crystal & symmetry & system & theory & volume per atom [Å³ per atom] & expt. \\
\hline
α-GeTe & R3m & - & CHGNet 0.3.0 (machine-learned potential) & 27.2 & GeTe (Fm-3m): volume 27.27 Å³/atom (diffraction) \\
Pd2GeBi & Cm & -0.5% uniaxial strain along [100] & PET-MAD-S 1.6 (machine-learned potential) & 19.5 & - \\
TaWMoRu & F-43m & +1% isotropic strain within the (001) plane & GGA-PBE & 16.2 & - \\
Ga4N2PAs & I-42m & - & PBEsol+D3 & 16.1 & - \\
Cd2ZnS2Se & P3m1 & +0.75% isotropic strain within the (0001) plane & GGA-PBEsol & 24.2 & - \\
Hf4Se3S5 & Cm & - & r²SCAN+rVV10 & 23.6 & - \\
ScInN2 & P4/mmm & -0.5% uniaxial deformation along [001] & PET-MAD-S 1.6 (machine-learned potential) & 12.0 & - \\
GaAlAsBi & I212121 & +2% biaxial strain in the (001) plane & DFT-LDA & 26.6 & - \\